Formula & Space group & System & Method & Result & observed \\
\hline
ZnCd2Se3 & I-4m2 & -2% equibiaxial strain in (001) & GGA-PBE & a 4.174 Å; length of lattice vector c 18.73 Å; ρ 5.364 g/cc; average nearest-neighbor distance 2.580 Å; shortest Cd–neighbor distance in the first coordination shell 2.660 Å; maximum first-shell Cd–neighbour separation r_max 2.665 Å & - \\
MnFe6Pt2Pd & P4mm & -0.5% uniaxial strain along [001] & GGA-PBEsol & a 2.712 Å; length of lattice vector c 16.73 Å; ρ 11.96 g/cc; average nearest-neighbor distance 2.519 Å; shortest Mn–neighbor distance in the first coordination shell 2.389 Å; maximum first-shell Mn–neighbour separation r_max 2.397 Å & - \\
m-zirconium oxide & - & -3% equibiaxial strain in (001) & GGA-PBE & a 5.036 Å; cell length b 5.087 Å; length of lattice vector c 5.517 Å; ρ 5.853 g/cc; average nearest-neighbor distance 2.053 Å; shortest Zr–neighbor distance in the first coordination shell 2.014 Å & ZrO2 (monoclinic (baddeleyite), P21/c): a = 5.145, b = 5.208 Å (on the paper's own axes); unstrained ZrO2 (baddeleyite, P21/c): density 5.89 g/cm³ (specific gravity) \\
MgAlCH & P4/mmm & - & GGA-PBEsol & a 3.022 Å; length of lattice vector c 4.325 Å; ρ 2.704 g/cc; average nearest-neighbor distance 2.137 Å & - \\
Y2MnFeO6 & P21/c & - & PBE+U & a 5.323 Å; cell length b 5.763 Å; length of lattice vector c 9.200 Å; lattice parameter β (conventional cell) 124.8 ° & - \\
CoNiO2 & P2/m & - & GGA-PBE & a 3.032 Å; cell length b 2.895 Å; length of lattice vector c 4.254 Å; ρ 6.655 g/cc; average nearest-neighbor distance 2.096 Å; lattice parameter β (conventional cell) 90.13 ° & - \\
CoTiSi & P-62m & -1% uniaxial strain parallel to [1-100] & GGA-PBE & a 5.982 Å; length of lattice vector c 3.725 Å; ρ 5.787 g/cc; average nearest-neighbor distance 2.405 Å; shortest Ti–neighbor distance in the first coordination shell 2.567 Å; maximum first-shell Ti–neighbour separation r_max 3.089 Å & - \\
Ti2NbCN2 & Amm2 & +1% biaxial strain in the (100) plane & r²SCAN & a 4.317 Å; cell length b 4.373 Å; length of lattice vector c 13.11 Å; ρ 6.136 g/cc; average nearest-neighbor distance 2.150 Å; shortest C–neighbor distance in the first coordination shell 2.150 Å & - \\
NiAs-type chromium monoarsenide & - & - & GGA-PBEsol & a 3.580 Å; length of lattice vector c 5.520 Å; ρ 6.880 g/cc; average nearest-neighbor distance 2.485 Å & CrAs (B31 (MnP type), Pnma): density 6.81 g/cm³ \\
C15 NbCo2 & Fd-3m & - & GGA-PBE & a 6.718 Å; ρ 9.234 g/cc; average nearest-neighbor distance 2.512 Å; shortest Nb–neighbor distance in the first coordination shell 2.785 Å; maximum first-shell Nb–neighbour separation r_max 2.909 Å & a = 6.76 Å (C15) \\
lead zirconium oxide (PbZrO3) & Amm2 & +3% equibiaxial strain in (100) & GGA-PBEsol & a 4.027 Å; cell length b 6.037 Å; length of lattice vector c 6.177 Å; ρ 7.661 g/cc; average nearest-neighbor distance 2.087 Å; shortest Pb–neighbor distance in the first coordination shell 2.323 Å & PbZrO3 (Amm2): a = 4.134, b = 5.89, c = 5.897 Å (diffraction, on the paper's own axes); unstrained PbZrO3 (Pbam): density 8.3 g/cm³ \\
CdBaAsF & P4/nmm & +2% uniaxial strain parallel to [001] & GGA-PBEsol & a 4.356 Å; length of lattice vector c 9.599 Å; ρ 6.265 g/cc; average nearest-neighbor distance 2.702 Å; shortest Ba–neighbor distance in the first coordination shell 2.636 Å; maximum first-shell Ba–neighbour separation r_max 2.636 Å & unstrained CdBaAsF (P4/nmm): a = 4.401 Å (powder) \\
MgZn3S2Se2 & P3m1 & +2% uniaxial strain along [1-100] & GGA-PBEsol & a 3.976 Å; length of lattice vector c 12.91 Å; ρ 4.216 g/cc; average nearest-neighbor distance 2.394 Å; shortest S–neighbor distance in the first coordination shell 2.329 Å; maximum first-shell S–neighbour separation r_max 2.451 Å & - \\
FeSrBaF6 & Aea2 & - & PBE+U & a 5.964 Å; cell length b 5.968 Å; length of lattice vector c 17.36 Å & - \\
Ti6HfN7 & C2/m & - & r²SCAN & a 13.25 Å; cell length b 3.030 Å; length of lattice vector c 7.428 Å; ρ 6.781 g/cc; average nearest-neighbor distance 2.109 Å; lattice parameter β (conventional cell) 112.2 ° & - \\
Al16Hf3Sr3 & C2/m & -1% equibiaxial strain in (001) & GGA-PBE & a 27.58 Å; cell length b 4.446 Å; length of lattice vector c 7.400 Å; ρ 4.522 g/cc; average nearest-neighbor distance 2.717 Å; shortest Al–neighbor distance in the first coordination shell 2.527 Å & - \\
ordered SnGe1.5Si0.5N4 & Cm & - & GGA-PBEsol & a 10.29 Å; cell length b 5.943 Å; length of lattice vector c 6.001 Å; ρ 6.563 g/cc; average nearest-neighbor distance 1.946 Å; lattice parameter β (conventional cell) 124.8 ° & - \\
ordered LiTa0.5Nb0.5O3 & P4/m & - & GGA-PBEsol & a 5.363 Å; length of lattice vector c 3.915 Å; ρ 5.659 g/cc; average nearest-neighbor distance 2.047 Å & - \\
MoSiC2 & P3m1 & - & r²SCAN & a 3.117 Å; length of lattice vector c 10.99 Å; ρ 5.319 g/cc; average nearest-neighbor distance 1.933 Å; shortest Mo–neighbor distance in the first coordination shell 1.986 Å; maximum first-shell Mo–neighbour separation r_max 2.127 Å & - \\
Al2GaAsSb2 & Imm2 & pressurized to 3 GPa & GGA-PBEsol & a 4.179 Å; cell length b 12.52 Å; length of lattice vector c 5.892 Å; ρ 4.762 g/cc; average nearest-neighbor distance 2.493 Å; shortest As–neighbor distance in the first coordination shell 2.426 Å & - \\
Ag3Ni3Mo2 & Pm & - & GGA-PBEsol & a 4.769 Å; cell length b 4.355 Å; length of lattice vector c 5.367 Å; ρ 10.31 g/cc; average nearest-neighbor distance 2.529 Å; lattice parameter β (conventional cell) 91.21 ° & - \\
gallium(III) antimonide (GaSb) & - & - & GGA-PBE & a 6.214 Å; ρ 5.300 g/cc; average nearest-neighbor distance 2.691 Å; shortest Ga–neighbor distance in the first coordination shell 2.691 Å; maximum first-shell Ga–neighbour separation r_max 2.691 Å & a = 6.096 Å (300 K), density 5.619 g/cm³ (sphalerite) \\
21R-carborundum & - & - & GGA-PBEsol & a 3.081 Å; length of lattice vector c 52.89 Å; ρ 3.216 g/cc; average nearest-neighbor distance 1.886 Å; shortest Si–neighbor distance in the first coordination shell 1.885 Å; maximum first-shell Si–neighbour separation r_max 1.894 Å & a = 3.079, c = 52.89 Å (21R); SiC (4-layer polytype, P63mc): density 3.21 g/cm³ (ceramic, sintered, mixed 4H/6H, powder with 0.6 wt% O) \\
lithium strontium orthosilicate (Li2SrSiO4) & P3_121 & - & GGA-PBEsol & a 5.012 Å; length of lattice vector c 12.42 Å; ρ 3.569 g/cc; average nearest-neighbor distance 1.833 Å & a = 5.023, c = 12.457 Å \\